Simulation summary

crystal	symmetry	case	method	calculated band gap [eV]	lab value
Hg3S2Se	Cm, no. 8	(010) surface plane, film 12.6 angstroms in thickness	HSE06	1.10	-
wurtzite zinc sulfide	-	-	r2SCAN+rVV10	2.78	band gap 3.91 eV (2H, 2 K, gap at Gamma)
alpha-tin monosulfide	-	(110) surface plane, film 5.7 angstroms in thickness	PBE	0.97	bulk SnS (herzenbergite, Pnma): band gap 1.1 eV (indirect)
matlockite PbFCl	-	(100) surface plane, film 6.1 angstroms in thickness	GLLB-SC	6.01	bulk PbFCl (P4/nmm): optical gap 4.59 eV (single crystal, transmission edge)
ZrTiO4	P21/m	(010) surface, 7.2 Å film	PBEsol	3.22	bulk ZrTiO4 (alloy, Pbcn): band gap 3.65 eV (diffuse reflectance at room temperature)
PbSnO2	P21/m	-	rev-vdW-DF2	0.59	-
Y2GaN3	R3, no. 146	-	PBE0@PBE	3.37	-
ordered Ge0.5Si0.5O2	P21/c, no. 14	(010) surface plane, film 8.7 angstroms in thickness	HSE06@PBE	4.61	-
ordered CsBr0.5I0.5	P4/mmm, no. 123	(110) surface plane, film 9.3 angstroms in thickness	PBE+SOC	3.33	-
InB5As6	Pm	-	PBE	0.00	-
MgZn4S5	R3m	(11-20) surface, 3.9 Å film	PBE	3.02	-
antimony (Sb)	-	(11-20) film, ~11 Å thick	PBEsol	0.00	-